[a learned potential, on slabs that it relaxed and DFT didn't] TaNbIr6 in Fm-3m, cubic: Wulff-averaged surface energy from slabs optimized by a machine learning interatomic potential without DFT relaxation = 3.52 J/m2, percentage area of the dominant form in the equilibrium habit, from slabs optimised with a machine-learned interatomic potential and not DFT = 59 %, equilibrium morphology flatness from MLFF-optimised slabs without DFT re-optimisation = 1, Wulff shape elongation (MLIP-relaxed slabs, no DFT relaxation) = 1, Wulff shape sphericity (MLIP-relaxed slabs, no DFT relaxation) = 0.94
[DFT (r2SCAN)] Zr8MnRu3O2 in R-3m: net spin moment = 0.00 μ_B/atom
[DFT (r2SCAN)] Cu2Hf2O5 in C2/c, monoclinic: calculated band gap Eg = 0.61 eV
[DFT (r2SCAN)] Fe3Co2Rh3 in R-3m: shear modulus G = 98 GPa, Young modulus = 255 GPa
[PBEsol with the coupling to phonons] MnRu2 in Cmcm: γ = 10.09 mJ/(mol K²)
[DFT (r2SCAN)] CsCuGeS4 in P4_2/mnm, tetragonal: average volume per atom = 32.6 Å^3/atom
[DFT (r2SCAN)] Sc2O3 (scandium sesquioxide) in R-3c, rhombohedral: incompressibility = 189 GPa; vs experimental value: Sc2O3 (Ia-3): bulk modulus 189 GPa (powder, equation of state)
[r²SCAN+rVV10] PdZrF8 in C2/c: average volume per atom = 13.8 Å^3/atom